DFT results

formula	space group	case	functional	V/N [Å³/atom]	experimental value
MgS	#156	(0001) plane strained biaxially by -1%	PBEsol+D3(BJ)	22.2	unstrained MgS (Fm-3m): volume 17.61 Å³/atom (diffraction)
CuInSn	I4mm	at 3 GPa	r2SCAN	19.8	-